Computed values

r2SCAN, from the optical spectrum run on Ge3 Y1 in No. 63 finished: Drude plasma frequency = 5.26 eV
linear response in r2SCAN run on AuCu3-type LaPd3 finished: r2SCAN electron-phonon coupling constant λ including any spin-orbit correction = 0.13
r2SCAN+rVV10 run on HfGeTe3 in Pnma, (001) surface finished: specific surface energy = 0.2 J/m2
hybrid DFT (HSE06) run on O5 S2 Tb2 Ti2 in No. 139 (remark: 4f levels left out) finished: calculated energy gap = 1.9 eV
hybrid DFT (HSE06) run on ordered Mg0.5Cd0.25Zn0.25Se in No. 121 finished: magnetic moment per atom = 0.0 μ_B/atom
Boltzmann equation in r2SCAN+U run on Sr2MgWO6 in I4/m, temperature: 300 finished: r2SCAN+U direction-averaged lattice thermal conductivity κL at 300 K = 2.64 W/mK, lowest directional κL at 300 K (r2SCAN+U, phonon BTE) = 2.46 W/mK, r2SCAN+U Boltzmann-transport phonon thermal conductivity anisotropy factor (highest/lowest direction) at T = 300 K = 1.22, average frequency-normalised phonon broadening at 300 K at the r2SCAN+U level = 3.7 %, κC/(κP + κC) at T = 300 K (r2SCAN+U phonon BTE) = 16.27 %
r2SCAN, from the optical spectrum run on In2 Mg1 Y3 in No. 65 finished: Drude plasma frequency = 3.03 eV
DFT (r2SCAN) run on S2 Se2 Zr3 in No. 12 finished: atomic volume = 21 Å3/atom
r2SCAN+rVV10 run on NaInTe2 in I-42d finished: E_form = -0.7 eV atom⁻¹
r2SCAN+rVV10 run on InSn2S4 in R-3m finished: calculated density = 4.91 g/cm³, E_compound − E_competing phases = 78 meV atom⁻¹, cohesive energy of the solid = 3.64 eV atom⁻¹, N(EF) = 0.37 per eV per atom
DFT (r2SCAN) run on YFe2Al10 in Cmcm finished: Fermi velocity (RMS average) = 2.20 10⁵ m/s, Drude plasma frequency for E ∥ a = 1.01 eV, plasma frequency for light polarized along b = 1.96 eV, Drude plasma frequency for E ∥ c = 1.45 eV
hybrid DFT (HSE06) run on In3 Se3 Te1 in No. 148 finished: calculated energy gap = 0.0 eV
Boltzmann equation in r2SCAN+U, with K's mass set to 137.3 run on As1 K1 Ni1 O4 in No. 148, temperature: 300, mass of: K, mass: 137.3 finished: mean phonon Γ/ω at 300 K (r2SCAN+U BTE, atomic mass of one species altered) = 2.17 %, κC/(κP + κC) at T = 300 K (phonon BTE, r2SCAN+U, mass substitution on one element) = 6.66 %, four-phonon scattering fraction for heat-carrying phonons at 300 K (BTE, r2SCAN+U, one element's mass changed) = 8.0 %, κ-weighted median phonon MFP at 300 K with mass substitution on one element (Boltzmann transport, r2SCAN with Hubbard U) = 71.5 nm
r2SCAN's bands fitted to HSE06's (with spin-orbit coupling) run on spinel CdAl2S4 in No. 227 finished: band gap used in the calculation (HSE06 with spin-orbit coupling) = 3.49 eV
r2SCAN+rVV10 run on S1 Sc1 Te1 in No. 63 finished: E_form = -1.5 eV atom⁻¹
r2SCAN+U run on beta-Mn2V2O7 finished: maximum local moment m_max = 4.14 μ_B, net magnetization = 0.83 T, energy of the lowest non-ferromagnetic order relative to the ferromagnetic state = 1 meV per magnetic atom [experimental value: Mn2V2O7 (alpha, triclinic, P-1): ordered moment 5.19 μB (single crystal, for Mn, 4 K, single-crystal neutron diffraction refinement)]